Calculated properties

| Crystal | Symmetry | System | Method | Remark | Result | expt. |
|---|---|---|---|---|---|---|
| GaMg2Tl | F-43m, cubic | - | rSCAN | - | ΔH_f 0.1 eV atom⁻¹ | - |
| SSnTe | F-43m, cubic | - | PW91 | - | V/N 30 Å3/atom | - |
| Co3Ge2Hf3Si | P-6, hexagonal | - | DFT (PBEsol) | doubtful | net spin moment 0.0 Bohr magnetons per atom | - |
| MoNbSi8W2 | P2/m, monoclinic | +2.25% biaxial strain in (010), no Poisson relaxation | PET-MAD-S 1.6 (machine-learned potential) | - | energy relative to the unstrained structure 18.88 meV per atom; mean biaxial stress (tension positive) 9.528 GPa | - |
| Sb | Pm-3m, cubic | - | SevenNet-0 (machine-learned potential) | - | V/N 30 Å3/atom | volume = 31.55 Å³/atom (diffraction) |
| Mg6SnZnSe8 | C2/m | -2% biaxial strain in the (001) plane | DFT (PBE) | doubtful: the gap is so narrow that the bands may be inverted | m_e* 0.28 mₑ | - |
| ordered NbAs0.5P0.5 | Imm2, orthorhombic | ε_biax = -0.5% in the (001) plane | DFT (PBE) | doubtful | electronic density of states near the Fermi level (within about 0.2 eV) 0.184 states/eV per atom | - |
| CoNiO2 | P2/m, monoclinic | ε_biax = +2.4% in the (100) plane | DFT (PBE) | - | V/N 10 Å3/atom | - |
| CdO3Zn2 | Cm, monoclinic | - | HSE06@PBE | - | theoretical smallest valence-to-conduction band gap at the same k-point 1.566 eV | - |
| InO3W | Pm-3m, cubic | +0.75% axial strain in the [001] direction | DFT (PBEsol) | - | crystallographic density D_x 9.225 g/cm³; mean NN distance 2.145 Å; shortest In–X distance (X in the first shell) 2.796 Å; maximum distance from In to its first-shell neighbors 2.809 Å; mean strain normal to the load axis -0.173 % | - |
| C2SiTi3 MAX phase | - | - | WC | - | electronic density of states near the Fermi level (within about 0.4 eV) 0.302 states/eV per atom | - |
| RbNiNb2O7 | Pmc21 | - | PBE+U | - | V/N 14 Å3/atom | - |
| AuIn2Sb3 | Imm2, orthorhombic | - | DFT (PBEsol) | - | V/N 32 Å3/atom | - |
| InAlSb2 | R3m | - | PW91 | - | V/N 33 Å3/atom | - |
| CuCrP2O7 | C2 | - | PBE+U | - | V/N 11 Å3/atom | - |
| CaSrSn2O6 | P4/mmm | - | LAK | - | theoretical smallest valence-to-conduction band gap at the same k-point 3.722 eV | - |
| In2GaN3 | P3m1 | - | DFT (PBEsol) | - | V/N 14 Å3/atom | - |
| Al3AsP2 | Imm2, orthorhombic | - | GFN1-xTB (tight binding) | - | softest optical mode frequency at q = 0 (negative if unstable) 88.25 cm⁻¹ | - |
| ordered Rb0.5K0.5CdF3 | Fm-3m, cubic | - | DFT (PBE) | - | m_e* 0.44 mₑ | - |
| Mg2O6SiTi | R3, rhombohedral | - | DFT (PBEsol) | - | V/N 9 Å3/atom | - |
| ordered Sn0.25Si0.25Ge0.5 | C2/m, monoclinic | ε_biax = -2% in the (001) plane | GFN1-xTB (tight binding) | - | energy relative to the unstrained structure 7.162 meV per atom; mean biaxial stress (tension positive) -2.267 GPa | - |
| Ag2Au7Sn2Bi | P3m1 | - | r2SCAN meta-GGA | doubtful: it includes the strain energy of another functional's geometry | ΔH_f 0.0 eV atom⁻¹ | - |
| InO3Sc | R32, rhombohedral | - | DFT (PBEsol) | without LO-TO splitting | highest Γ-point phonon frequency 612 cm⁻¹ | - |
| ordered Sn0.5Ge0.5 | R3m, rhombohedral | ε_biax = -0.8% in the (0001) plane | DFT (PBEsol) | - | a 4.283 Å; c lattice constant 53.58 Å; crystallographic density D_x 5.599 g/cm³; mean NN distance 2.588 Å; shortest Ge–X distance (X in the first shell) 2.461 Å; maximum distance from Ge to its first-shell neighbors 2.658 Å | - |
| ordered Ba0.5Ca0.5Mg2P2 | P2/m, monoclinic | ε_biax = +3% in the (100) plane | r2SCAN meta-GGA | - | maximum distance from Ba to its first-shell neighbors 3.242 Å; (100) out-of-plane strain -1.641 % | - |
| Hg2SSe | P-4m2 | -0.5% biaxial strain in the (001) plane | MACE-MPA-0 (machine-learned potential) | - | softest optical mode frequency at q = 0 (negative if unstable) 16.14 cm⁻¹ | - |
| stannite-type Cu2MgSe4Sn | - | - | DFT (PBEsol) | - | ΔH_f -0.5 eV atom⁻¹ | - |
| Pt2Ti2GeSi3 | Pm | - | DFT (PBEsol) | - | mean Ti-site bond distance (CN = 10) 2.763 Å | - |
| L10-ordered FePt | - | - | WC | not the ground state | net spin moment 0.0 Bohr magnetons per atom | net moment = 1.7 μB/atom |
| Co3Ni2Si10 | Immm, orthorhombic | ε_biax = -1.5% in the (001) plane | DFT (PBEsol) | - | maximum distance from Co to its first-shell neighbors 2.301 Å; (001) out-of-plane strain 1.134 % | - |
| Ga2PAs | Pmn21 | - | GFN1-xTB (tight binding) | - | V/N 23 Å3/atom | - |
| Zr2CN | P-3m1 | - | PET-MAD-S 1.6 (machine-learned potential) | without LO-TO splitting | highest Γ-point phonon frequency 673 cm⁻¹ | - |